Crystal; Space group; Case; Functional; Remark; Result; expt.
C4H5N3O2; P1; +3% uniaxial strain along [100], other dimensions held; HSE06+BSE; -; "ground-state direct-exciton binding energy 2.851 eV; photon energy of the first optically allowed exciton resonance 2.290 eV"; -
monoclinic N (nitrogen); P21; at 1 GPa; r²SCAN+D3(BJ); -; theoretical bandgap energy 7.32 eV; N2 (Pa-3): optical gap = 8.5 eV (film, 6 K, VUV absorption)
orthorhombic ordered Cs2SrCl2I0.5Br1.5; Amm2; -; rSCAN; doubtful: it includes the strain energy of another functional's geometry; formation enthalpy -2.36 eV/atom; -
CaH2; Fm-3m; -; LAK; -; cell volume per atom 13.3 Å3/atom; CaH2 (Pnma): volume = 12.25 Å³/atom (150 K, diffraction)
monoclinic C14H18Ag2Cl4N2; C2/m; -; HISS; -; theoretical bandgap energy 1.73 eV; -
La3Pd2Ge2; Immm; -; DFT-HSE06; -; formation enthalpy -0.98 eV/atom; -
rutile-type palladium(II) fluoride; P42/mnm; started as rutile; rSCAN; -; formation enthalpy -1.27 eV/atom; formation enthalpy = -495 kJ/mol (at 298 K, by solution calorimetry)
InAl4As4Sb; R3m; -0.5% biaxial strain in the (0001) plane; DFT-PBEsol; -; cell volume per atom 25.0 Å3/atom; -
monoclinic ordered GaP0.25As0.25Sb0.5; Cm; -; PET-OMat-S (machine-learned potential); -; formation enthalpy -0.21 eV/atom; -
tetragonal Mn2IrCo2PdGa2; P-4m2; +2.4% biaxial strain in the (001) plane, other dimensions held; BEEF-vdW; -; magnetic moment 1.15 μB/atom; -
tetragonal Cr-Pt-Cd compound CrPt2Cd; P4/mmm; -; DFT-PBEsol; -; "electronic density of states near the Fermi level (within about 0.4 eV) 0.701 states/eV per atom; largest atomic spin magnetic moment 2.069 μB"; -
tetragonal Ru-Cu-Ni compound RuCu3Ni5; I-4m2; -; DFT-r2SCAN; -; "electronic density of states near the Fermi level (within about 0.2 eV) 1.093 states/eV per atom; degree of spin polarisation around EF -68.34 %; largest atomic spin magnetic moment 1.658 μB"; -